At the PBE level, the (11-20) surface of SnGe2SeTe2 [P3m1] (4.2 Å film) shows a theoretical VBM–CBM gap of 0.83 eV.

According to PBEsol, the (010) surface of YSc2N3 [Immm] (4.6 Å film) has an ionization energy of 3.13 eV.

According to PBE, Pb substituting for Bi in a sheet of BiSbTe3 (1 in 4) has a theoretical maximum gap around the Fermi energy of 0.803 eV and a theoretical energy gap between occupied and unoccupied states of 0.000 eV.

At the PW91 level, cubic SrSnO3 [Pm-3m] shows a mean atomic volume of 13.7 A^3/atom. Measurements on SrSnO3 (Pnma) find a volume of 13.13 Å³/atom (diffraction).

At the r2SCAN level, Mn2SbPSe6 [R3] shows an electronic DOS in a window of about ±0.2 eV centered on the Fermi energy of 0.291 states/eV per atom, an electron spin polarization in an energy window around EF of 98.05 % and a highest spin moment of any atom of 4.052 μB.

At the LDA level, Si6CGe5 [Cm] shows a cell length a of 10.53 Å, a lattice parameter b of 3.749 Å and a c of 12.19 Å.

According to PBEsol, the (001) surface of rutile-type ZrO2 [P42/mnm] (4.9 Å film) has an ionization energy of 4.69 eV.

According to PBEsol, a (001)-oriented θ-Ga2Cu surface (17.3 Å film) has a work function φ of 4.74 eV.

According to LDA, a (001)-oriented film of tin selenide (SnSe) (about 12 Å thick, with S for the outermost Se) has an E_vac − E_CBM of 3.96 eV.

At the vdW-DF level, In3TlS4 [I-42m] shows a maximum phonon frequency at Γ (simulation cell) of 287.4 cm⁻¹.

At the MS2 level, Si2GeC [Ama2] shows an electronic DOS in a window of about ±0.4 eV centered on the Fermi energy of 0.127 states/eV per atom.

At the PET-OMAD-S (machine-learned potential) level, a neutral H interstitial defect in CsCl-type HgLi (32-atom cell, Li-rich) shows a formation energy of 0.43 eV.

At the LDA level, a (001)-oriented BiPb surface [Fm-3m] (12.8 Å film) (remark: doubtful) shows an electronic DOS in a window of about ±0.2 eV centered on the Fermi energy of 0.598 states/eV per atom.

At the r2SCAN level, In3Al2As5 [Cm] shows a cell length a of 7.252 Å, a lattice parameter b of 21.01 Å and a c of 4.186 Å.

At the PET-MAD-S 1.6 (machine-learned potential) level, Hg substituting for Zn in Ag3Zn2 [R-3m] (1 in 14) shows a ΔE_sub of 0.26 eV.

According to PBE+D3(BJ), substitutional Sb in trigonal selenium [P3221] (1 in 27) has a cell length a of 4.090 Å, a c of 5.114 Å, an average distance from the impurity site to the 2 nearest atoms of 2.654 Å and a change in average atomic volume of -0.643 %.

At the rev-vdW-DF2 level, a neutral vacant W site (next to 6 Te) in ordered W0.75Mo0.25Se1.25Te0.75 [P3m1] (36-atom cell, from the pure elements) (remark: doubtful) shows a formation energy of 2.41 eV.

At the PBEsol level, a (110)-oriented fcc lanthanum surface (10.9 Å film) shows a work function φ of 2.89 eV. As measured, La (P63/mmc) has a work function of 3.5 eV (photoelectric measurement).

According to LAK, a neutral N interstitial defect in InHg [R-3m] (32-atom cell, Hg-rich) (remark: doubtful: it includes the strain energy of another functional's geometry) has a formation energy of 1.11 eV.

According to PBEsol, the (100) surface of Ag2InN2I [I-4m2] (4.3 Å film) has a work function φ of 4.81 eV.

According to PBEsol, a substitutional Ag impurity at the Cu site (site 2 of 4) in Cu4PtCo2 [R3m] (under -3.6% of biaxial strain in the (0001) plane, 6.25% Ag) has an electronic DOS in a window of about ±0.4 eV centered on the Fermi energy of 0.775 states/eV per atom, an electron spin polarization in an energy window around EF of -51.33 %, a net μ_spin per cell of 13.22 μB and a highest spin moment of any atom of 1.672 μB.

At the r2SCAN level, Mo substituting for Ti (site 2 of 2) in Ti2HfCN2 [Imm2] (1 in 10) shows an electronic DOS in a window of about ±0.4 eV centered on the Fermi energy of 0.328 states/eV per atom.

At the rVV10 level, a neutral Te vacancy (site 5 of 7) in W2Mo2SeTe7 [Pm] (24-atom cell, from the pure elements) shows a formation energy of 2.53 eV.

According to PBEsol, the (11-20) surface of GaAlP2 [P3m1] (11.5 Å film) has a mean nearest-neighbour distance of 2.332 Å, a z_max − z_min of the slab's atomic positions of 10.01 Å and a shortest nearest-neighbor distance of 2.292 Å.